{"compound": "Ca2Nb2O7", "space_group": "Cc", "method": "r2SCAN", "high-frequency relative permittivity": 4.90, "lowest zone-center optical phonon frequency [1/cm]": 49, "highest zone-centre phonon wavenumber with the longitudinal-optical (LO) correction [1/cm]": 885, "mean polar phonon frequency [1/cm]": 97, "ionic part of the dielectric constant (ε_s − ε_∞)": 95.4}
{"compound": "HfS2", "space_group": "Pa-3", "method": "r2SCAN", "high-frequency relative permittivity": 11.08, "experimental value": "HfS2 (CdI2 type, P-3m1): electronic permittivity 5.3 (in the basal plane, 298 K, infrared reflectance)"}
{"compound": "NaLi3(BF4)4", "space_group": "P2/m", "method": "r2SCAN", "high-frequency relative permittivity": 1.79, "minimum optical vibrational frequency [1/cm]": 60, "highest zone-centre phonon wavenumber with the longitudinal-optical (LO) correction [1/cm]": 1205, "Pekar factor 1/ε_∞ − 1/ε_0": 0.388}
{"compound": "NaTaMoO6", "space_group": "R3", "method": "r2SCAN", "high-frequency relative permittivity": 5.26, "lowest zone-center optical phonon frequency [1/cm]": 76, "highest zone-centre phonon wavenumber with the longitudinal-optical (LO) correction [1/cm]": 983, "mean polar phonon frequency [1/cm]": 117}
{"compound": "BeGe2F6", "space_group": "C2", "method": "r2SCAN", "high-frequency relative permittivity": 2.54}
{"compound": "Sr2MgWO6", "space_group": "I4/m", "method": "r2SCAN", "high-frequency relative permittivity": 4.05, "lowest zone-center optical phonon frequency [1/cm]": 28, "highest zone-centre phonon wavenumber with the longitudinal-optical (LO) correction [1/cm]": 853}
{"compound": "KLi2F3", "space_group": "I4/mmm", "method": "r2SCAN", "high-frequency relative permittivity": 2.00}
{"compound": "rock-salt LiCl", "method": "r2SCAN", "high-frequency relative permittivity": 2.85, "experimental value": "electronic permittivity 2.75"}
{"compound": "cubic BaF2", "space_group": "Fm-3m", "method": "r2SCAN", "high-frequency relative permittivity": 2.28, "experimental value": "electronic permittivity 2.16"}
{"compound": "Ca2ZnP2", "space_group": "Cmc2_1", "method": "r2SCAN", "high-frequency relative permittivity": 8.39, "lowest zone-center optical phonon frequency [1/cm]": 98, "highest zone-centre phonon wavenumber with the longitudinal-optical (LO) correction [1/cm]": 353}
{"compound": "GeSi2C3", "space_group": "Cmc2_1", "method": "r2SCAN", "high-frequency relative permittivity": 6.96, "lowest zone-center optical phonon frequency [1/cm]": 202, "highest zone-centre phonon wavenumber with the longitudinal-optical (LO) correction [1/cm]": 940, "Pekar factor 1/ε_∞ − 1/ε_0": 0.0460}
{"compound": "Cu2ZrSeI4", "space_group": "I4", "method": "r2SCAN", "high-frequency relative permittivity": 8.35}
{"compound": "β-K2Te2", "method": "r2SCAN", "high-frequency relative permittivity": 4.64}
{"compound": "Zn2Si2O3(BO3)2", "space_group": "P2_1", "method": "r2SCAN", "high-frequency relative permittivity": 2.50}
{"compound": "LiBr3·H2O", "space_group": "Cm", "method": "r2SCAN", "high-frequency relative permittivity": 3.24}
{"compound": "BiAl(BO3)2", "space_group": "C2", "method": "r2SCAN", "high-frequency relative permittivity": 2.98, "lowest zone-center optical phonon frequency [1/cm]": 114, "highest zone-centre phonon wavenumber with the longitudinal-optical (LO) correction [1/cm]": 1491}
{"compound": "CsSbF6", "space_group": "R-3", "method": "r2SCAN", "high-frequency relative permittivity": 2.10}
{"compound": "K3TaO4", "space_group": "Pmn2_1", "method": "r2SCAN", "high-frequency relative permittivity": 2.37, "lowest zone-center optical phonon frequency [1/cm]": 48, "highest zone-centre phonon wavenumber with the longitudinal-optical (LO) correction [1/cm]": 838, "mean polar phonon frequency [1/cm]": 166}
{"compound": "Na4Al3Ti3O12Cl", "space_group": "P-43n", "method": "r2SCAN", "high-frequency relative permittivity": 2.54, "lowest zone-center optical phonon frequency [1/cm]": 75, "highest zone-centre phonon wavenumber with the longitudinal-optical (LO) correction [1/cm]": 930, "mean polar phonon frequency [1/cm]": 184}
{"compound": "LaZnGaO4", "space_group": "I-4", "method": "r2SCAN", "high-frequency relative permittivity": 3.91, "lowest zone-center optical phonon frequency [1/cm]": 135, "highest zone-centre phonon wavenumber with the longitudinal-optical (LO) correction [1/cm]": 704, "mean polar phonon frequency [1/cm]": 174}
{"compound": "NaAuTe", "space_group": "Cmcm", "method": "r2SCAN", "high-frequency relative permittivity": 6.70}
{"compound": "LiBiCl4", "space_group": "I4_1/a", "method": "r2SCAN", "high-frequency relative permittivity": 4.27}
{"compound": "orthoenstatite MgSiO3", "method": "r2SCAN", "high-frequency relative permittivity": 2.73, "minimum optical vibrational frequency [1/cm]": 84, "highest zone-centre phonon wavenumber with the longitudinal-optical (LO) correction [1/cm]": 1152, "Pekar factor 1/ε_∞ − 1/ε_0": 0.221, "experimental value": "electronic permittivity 2.69 (along b, 60 K, polarised infrared reflectance)"}
{"compound": "PbBeGeO4", "space_group": "I-4", "method": "HSE06", "high-frequency relative permittivity": 3.71, "lowest zone-center optical phonon frequency [1/cm]": 48, "highest zone-centre phonon wavenumber with the longitudinal-optical (LO) correction [1/cm]": 900, "mean polar phonon frequency [1/cm]": 51}